Calculated properties

According to DFT-HSE06, the point defect As_P (next to 1 B) in AlGaBP₃ (P3m1) (1 in every 27 substituted) has a calculated largest energy gap near the Fermi level of 1.671 eV and a calculated gap between the highest occupied and lowest unoccupied levels of 1.671 eV.
At the SCAN level, the point defect Mn_P in wurtzite-derived Mg₂PN₃ (1 in every 6 substituted) shows a calculated largest energy gap near the Fermi level of 1.642 eV and a calculated gap between the highest occupied and lowest unoccupied levels of 1.642 eV. When undoped Mg2PN3 (Cmc21) is measured, the optical gap is 5.0 eV (at an unstated temperature, by diffuse reflectance spectroscopy).
At the DFT-HSE06 level, NbBa₂N₃ (C2/c) shows a calculated largest energy gap near the Fermi level of 2.934 eV and a calculated gap between the highest occupied and lowest unoccupied levels of 2.934 eV.
According to GW (G₀W₀@HSE06), AlScN₂ (R3m) has a calculated largest energy gap near the Fermi level of 4.068 eV and a calculated gap between the highest occupied and lowest unoccupied levels of 4.068 eV.
At the DFT (LDA) level, alpha-arsenic telluride shows a calculated largest energy gap near the Fermi level of 0.432 eV and a calculated gap between the highest occupied and lowest unoccupied levels of 0.432 eV. Measurements on it find a band gap of 1.0 eV (monoclinic, 0 K).
At the HISS level, the point defect Ba_Sr in SrO₂ (strontium peroxide) (Cmcm) (12.5% Ba substitution) shows a calculated largest energy gap near the Fermi level of 5.314 eV and a calculated gap between the highest occupied and lowest unoccupied levels of 5.314 eV.
According to r2SCAN+D3(BJ)-ATM, the neutral point defect Teᵢ in Zn₆S₃Se₂Te (Cm) (36 atoms per supercell) has a calculated largest energy gap near the Fermi level of 1.482 eV and a calculated gap between the highest occupied and lowest unoccupied levels of 1.482 eV.
At the DFT-HSE06 level, calcium metagermanate wollastonite (P1̄) shows a calculated largest energy gap near the Fermi level of 5.434 eV and a calculated gap between the highest occupied and lowest unoccupied levels of 5.434 eV.
According to RS-DDH, PdRb₂Cl₄F₂ (C2/m) has a calculated largest energy gap near the Fermi level of 3.772 eV and a calculated gap between the highest occupied and lowest unoccupied levels of 3.772 eV.
According to DFT-PBEsol, the point defect B_Ni in gamma-nickel orthosilicate (1 in every 8 substituted) has a calculated largest energy gap near the Fermi level of 0.399 eV and a calculated gap between the highest occupied and lowest unoccupied levels of 0.000 eV.
According to LDA+U, Re substituting for Si in Zn2SiO4 (I-42d) (1 in 4) has a calculated largest energy gap near the Fermi level of 2.923 eV and a calculated gap between the highest occupied and lowest unoccupied levels of 0.000 eV. When undoped Zn2SiO4 (willemite, R-3) is measured, the band gap is 5.4 eV.
According to DFT-HSE06, a neutral Mg vacancy (site 2 of 2) in Mg3Hf2TiN6 (C2/m) (36-atom cell) has a calculated largest energy gap near the Fermi level of 1.896 eV and a calculated gap between the highest occupied and lowest unoccupied levels of 0.000 eV.
According to DFT-HSE06, GeSiCSn (I2₁2₁2₁) has a calculated largest energy gap near the Fermi level of 0.987 eV and a calculated gap between the highest occupied and lowest unoccupied levels of 0.987 eV.
At the DFT-PBEsol level, the point defect Ru_Be in β-beryllium oxide (1 in every 16 substituted) (remark: doubtful: the cell isn't fully relaxed) shows a calculated largest energy gap near the Fermi level of 2.210 eV and a calculated gap between the highest occupied and lowest unoccupied levels of 0.442 eV. In the lab, undoped BeO (P63mc) shows a band gap of 10.59 eV (ground-state structure, not zinc-blende; at Γ).
At the DD-RSH-CAM level, a neutral Sb interstitial in Ca3SbBr3 (Pm-3m) (28-atom cell) shows a calculated largest energy gap near the Fermi level of 1.524 eV, a calculated gap between the highest occupied and lowest unoccupied levels of 0.799 eV, a total magnetization of the cell of 1 μB and a maximum local spin moment of 0.290 μB.
According to DFT-HSE06, Se substituting for Cl (site 1 of 2) in CsK2InCl6 (R3) (1 in 18) has a calculated largest energy gap near the Fermi level of 1.974 eV, a calculated gap between the highest occupied and lowest unoccupied levels of 1.770 eV, a total magnetization of the cell of 1 μB and a maximum local spin moment of 0.662 μB.
According to HISS, InMg₂NaSe₄ (I4̄2m) has a calculated largest energy gap near the Fermi level of 3.401 eV and a calculated gap between the highest occupied and lowest unoccupied levels of 3.401 eV.
According to DFT-HSE06, GaIn₆P₄As₃ (P1) has a calculated largest energy gap near the Fermi level of 0.968 eV and a calculated gap between the highest occupied and lowest unoccupied levels of 0.968 eV.
According to WC, C (carbon) (Fd3̄m) has a calculated largest energy gap near the Fermi level of 4.057 eV and a calculated gap between the highest occupied and lowest unoccupied levels of 4.057 eV. Experiment gives it a band gap of 5.47 eV (diamond, 300 K).
At the DFT-HSE06 level, the neutral point defect Tlᵢ in TlScFr₂Br₆ (Fm3̄m) (30 atoms per supercell) shows a calculated largest energy gap near the Fermi level of 2.862 eV, a calculated gap between the highest occupied and lowest unoccupied levels of 0.145 eV, a total magnetization of the cell of 1 μB and a maximum local spin moment of 0.255 μB.
At the M08-SO level, SrTe2 (I4/mcm) shows a calculated largest energy gap near the Fermi level of 3.120 eV and a calculated gap between the highest occupied and lowest unoccupied levels of 3.120 eV.
At the HSE06+D3(BJ) level, Al₂Mg₂Se₃Te₂ (P3̄m1) shows a calculated largest energy gap near the Fermi level of 2.623 eV and a calculated gap between the highest occupied and lowest unoccupied levels of 2.623 eV.
According to DD-RSH-CAM, ZrHfSSe₃ (P3m1) has a calculated largest energy gap near the Fermi level of 1.001 eV and a calculated gap between the highest occupied and lowest unoccupied levels of 1.001 eV.
At the TASK level, AlYCO (P6₃mc) shows a calculated largest energy gap near the Fermi level of 2.177 eV and a calculated gap between the highest occupied and lowest unoccupied levels of 2.177 eV.
At the DFT-PBEsol level, Si substituting for Ga (site 3 of 7) in Ga7PAs5Sb (P1) (1 in 14) shows a calculated largest energy gap near the Fermi level of 0.263 eV and a calculated gap between the highest occupied and lowest unoccupied levels of 0.000 eV.
According to DSH, a neutral S-on-Pd antisite (site 1 of 2) in SrPd2S4 (P21/m) (28-atom cell) has a calculated largest energy gap near the Fermi level of 1.559 eV and a calculated gap between the highest occupied and lowest unoccupied levels of 1.559 eV.
According to DD-PBE0, Ag substituting for Au in K3NaAu2Bi2 (Pm) (1 in 8) has a calculated largest energy gap near the Fermi level of 1.089 eV and a calculated gap between the highest occupied and lowest unoccupied levels of 1.089 eV.
According to HSE06+D3(BJ), the point defect N_O (site 4 of 4) in squaric acid (C₂HO₂) (1 in every 16 substituted) has a calculated largest energy gap near the Fermi level of 2.847 eV, a calculated gap between the highest occupied and lowest unoccupied levels of 0.848 eV, a total magnetization of the cell of 1 μB and a maximum local spin moment of 0.397 μB.
At the DFT-HSE06 level, the point defect Ag_Cd in monoclinic H₂CdO₂ (1 in every 6 substituted) (remark: doubtful) shows a calculated largest energy gap near the Fermi level of 2.183 eV. Measurements on H2CdO2 (P-3m1) find a band gap of 4.45 eV (nanostructure, 40 nm, optical absorption).
According to DFT-HSE06, the point defect Ag_Zn in Zn₂HgCdS₄ (P4̄2m) (1 in every 8 substituted) has a calculated largest energy gap near the Fermi level of 1.793 eV and a calculated gap between the highest occupied and lowest unoccupied levels of 0.000 eV.
At the DFT-HSE06 level, the point defect W_Cr in hexagonal chromium disilicide (1 in every 9 substituted) shows a calculated largest energy gap near the Fermi level of 1.265 eV and a calculated gap between the highest occupied and lowest unoccupied levels of 1.265 eV. Experimentally, undoped CrSi2 (C40 hexagonal, P6222) has a band gap of 0.35 eV (indirect).
According to TM, CrCa₂PO₇ (Cm) has a calculated largest energy gap near the Fermi level of 1.671 eV and a calculated gap between the highest occupied and lowest unoccupied levels of 0.136 eV.